How well do first-principles methods describe antiperovskite Ba3SnO (Pm-3m)?

Lattice constant a. Experiment gives 5.444 Å (single crystal, 295 K, single-crystal XRD). Calculations give 5.467 Å with r²SCAN and 5.417 Å with PBEsol.

Volume. Measurements give 32.34 Å³/atom (diffraction). Calculations give 32.32 Å³/atom with LC-ωPBE, 30.49 Å³/atom with LDA, 31.17 Å³/atom with PBEsol+D3, 32.27 Å³/atom with revTPSS, 32.9 Å³/atom with mBEEF, 33.16 Å³/atom with MACE-MPA-0 (machine-learned potential), 33.36 Å³/atom with rMS-RPBEl, 33.43 Å³/atom with CAM-B3LYP, 32.61 Å³/atom with HSE06, 31.3 Å³/atom with PBEsol, 32.68 Å³/atom with r²SCAN, 32.56 Å³/atom with SCAN, 32.66 Å³/atom with MS0 and 31.37 Å³/atom with vdW-DF3-opt1.